Calculated properties

compound & symmetry & functional & E_f [eV per atom] & experiment \\
\hline
Rh3In4 & Cmmm & DFT-r2SCAN & -0.49 & - \\
ZrAl & P4/mmm & RPA@r2SCAN & -0.47 & ZrAl (Cmcm): formation enthalpy = -106 kJ/mol (Knudsen effusion) \\
Zn4RhNi & I4/mmm & optB86b-vdW & -0.22 & - \\
Mg2AlSn & I4/mmm & SCAN+rVV10 & -0.09 & - \\
La2CuNi2 & Immm & DFT-HSE06 & -0.26 & - \\
TaRu3B & Pm-3m & SevenNet-0 (machine-learned potential) & -0.31 & - \\
Be2PAt & I-42d & PET-MAD-S 1.6+D3(BJ) (machine-learned potential) & -0.30 & - \\
KCa4Sb3 & P4/mmm & MACE-MPA-0 (machine-learned potential) & -0.78 & - \\